Calculations on NH4CoCl3 (P1) with r2SCAN+U+rVV10 yield a theoretical Eg (direct) of 3.26 eV.

With HSE06, we obtain for Ni₃VSe₃S (No. 160) a theoretical Eg (direct) of 1.39 eV.

In experiments on LaCuOTe (P4/nmm), the band gap is 2.3 eV (ZrCuSiAs type). Calculations on LaCuOTe (lanthanum copper oxytelluride) (No. 129) (r2SCAN-optimized structure) with G₀W₀@r2SCAN yield a theoretical Eg (direct) of 2.42 eV.

With GW (G₀W₀@r2SCAN), we obtain for La2O2Se (P-3m1) a theoretical Eg (direct) of 4.07 eV, a bandgap calculated with spin–orbit coupling (SOC) of 3.70 eV and a theoretical lowest direct bandgap including spin-orbit interaction of 3.96 eV.

With GW (G₀W₀@HSE06), we obtain for Ag₂SnSe₂S (No. 36) a theoretical Eg (direct) of 1.27 eV, a bandgap calculated with spin–orbit coupling (SOC) of 1.22 eV and a theoretical lowest direct bandgap including spin-orbit interaction of 1.25 eV.

Measurements on LaOBr (P4/nmm) find an optical gap of 5.35 eV (powder, diffuse reflectance edge). Calculations on LaOBr (lanthanum oxybromide) (No. 129) (r2SCAN-optimized structure) with G₀W₀@r2SCAN yield a theoretical Eg (direct) of 6.20 eV.

Calculations on MnOF₂ (No. 2) with HSE06 yield a theoretical Eg (direct) of 3.72 eV.

Calculations on CuAlSeS (No. 24) with GW (G₀W₀@r2SCAN) yield a theoretical Eg (direct) of 2.82 eV, a bandgap calculated with spin–orbit coupling (SOC) of 2.81 eV and a theoretical lowest direct bandgap including spin-orbit interaction of 2.81 eV.

Calculations on Cs₆I₂Br₃ (No. 12) with HSE06 yield a theoretical Eg (direct) of 0.71 eV and a bandgap calculated with spin–orbit coupling (SOC) of 0.49 eV.

Experiment gives Ag2WO4 (Pnn2) an optical gap of 3.22 eV (at an unstated temperature, on a commercial sample). With G₀W₀@r2SCAN, plus r2SCAN's shift by spin-orbit coupling, we obtain for Ag₂WO₄ (silver tungsten oxide) (No. 34) (r2SCAN-optimized structure) a theoretical Eg (direct) of 3.19 eV.

With G₀W₀@HSE06, we obtain for Ag₃VO₄ (silver orthovanadate) (No. 15) (r2SCAN-optimized structure) a theoretical Eg (direct) of 3.07 eV.

With GW (G₀W₀@HSE06), we obtain for Cu2HgSnTe2Se2 (C2) a theoretical Eg (direct) of 0.45 eV.